Calculated properties

Q: What does rVV10 give for Rb2CuCl4 (Cmce)?
A: The V/N is 28.1 A^3/atom.
In the lab, it shows a volume of 28.70 Å³/atom (diffraction).

Task: estimate the vdW-DF-cx result for ScNi (#221).
Answer: V/N 15.3 A^3/atom
In the lab, it shows a volume of 15.94 Å³/atom (diffraction).

Task: estimate the HSE result for spessartine (Mn3Al2Si3O12).
Answer: V/N 9.8 A^3/atom
In the lab, it shows a volume of 9.77 Å³/atom (103 K, diffraction).

Task: estimate the revPBE+D3 result for orthorhombic CrB.
Answer: V/N 8.0 A^3/atom
Experimentally, CrB (Cmcm) has a volume of 8.50 Å³/atom (diffraction).

Q: What does rev-vdW-DF2 give for cubic EuF2?
A: The V/N is 16.4 A^3/atom.
Experimentally, it has a volume of 16.23 Å³/atom (diffraction).

Task: estimate the HSE06+D3 result for ErAu2 (I4/mmm).
Answer: V/N 19.2 A^3/atom
In experiments on ErAu2 (I4/mmm), the volume is 19.94 Å³/atom (diffraction).

Q: What does r2SCAN0 give for Na2Ti2Sb2O (I4/mmm)?
A: The V/N is 20.6 A^3/atom.
In experiments on it, the volume is 20.40 Å³/atom (diffraction).

Q: What does r2SCAN-L give for zinc-blende ZnS (F-43m)?
A: The V/N is 19.7 A^3/atom.
As measured, it has a volume of 19.09 Å³/atom (diffraction).

Task: estimate the DFT-LDA result for L12 ScPt3 (Pm-3m).
Answer: V/N 15.1 A^3/atom
As measured, it has a volume of 15.50 Å³/atom (diffraction).

Task: estimate the SCAN result for Ta (#229).
Answer: V/N 17.5 A^3/atom
Experiment gives it a volume of 18.01 Å³/atom (diffraction).

Q: What does HSEsol give for K3NaSn3Se8 (#125)?
A: The V/N is 30.1 A^3/atom.

Task: estimate the GGA-PBEsol result for c-Zr3N4 (I-43d).
Answer: V/N 10.8 A^3/atom
As measured, it has a volume of 10.94 Å³/atom (diffraction).